* ZrW3TiC5 (No. 160), at p = 3 GPa: SevenNet-l3i5 (machine-learned potential) V/N 11 Å3/atom
* Ge2SiN4 (No. 11), +2% [100] uniaxial strain: DFT (PBEsol) maximum distance from Si to its first-shell neighbors 1.773 Å, average transverse strain -0.592 %
* BiPbO2 (P63/mmc): MACE-MPA-0 (machine-learned potential) G_VRH 27.15 GPa, E_Hill 72.11 GPa, C11 84.58 GPa, C12 42.47 GPa, C13 52.63 GPa, C33 229.2 GPa
* SiGe (P-6m2): GW (G₀W₀@PBE) calculated lowest direct bandgap 0.879 eV
* ScInAlN3 (No. 8): DFT (PBEsol) shortest bond length from N to its first coordination sphere 1.884 Å, maximum distance from N to its first-shell neighbors 2.176 Å
* Ba2SnTiO6 (No. 38), biaxial ε_∥ = -1%, (001) plane: DFT (PBEsol) E(ε) − E(0) 2.968 meV/atom, mean in-plane stress σ_∥ (positive = tensile) -3.403 GPa
* HfTaC2 (No. 8): PET-OMAD-S (machine-learned potential) V/N 12 Å3/atom
* MoCoSi (No. 189), using the MoCoGe cell parameters: DFT (PBE) ⟨d_NN⟩ 2.430 Å, ⟨d_NN⟩ (Si site, 9-fold coordination) 2.518 Å
* zircon-type europium(III) vanadate: DFT (PBEsol) enthalpy of formation -2.8 eV/atom
* graphite (carbon) (No. 194), biaxial ε_∥ = +2%, (0001) plane: GFN1-xTB (tight binding) V/N 9 Å3/atom; vs experimental value: unstrained C (P63/mmc): volume 8.82 Å³/atom (diffraction)
* Li2ZrMoO4 (No. 187), +3% biaxial strain in (0001), no Poisson relaxation: DFT (PBEsol) ⟨d_NN⟩ 2.088 Å, shortest bond length from Zr to its first coordination sphere 2.222 Å, maximum distance from Zr to its first-shell neighbors 2.222 Å
* HfTi2O6 (No. 21): DFT (PBE) V/N 22 Å3/atom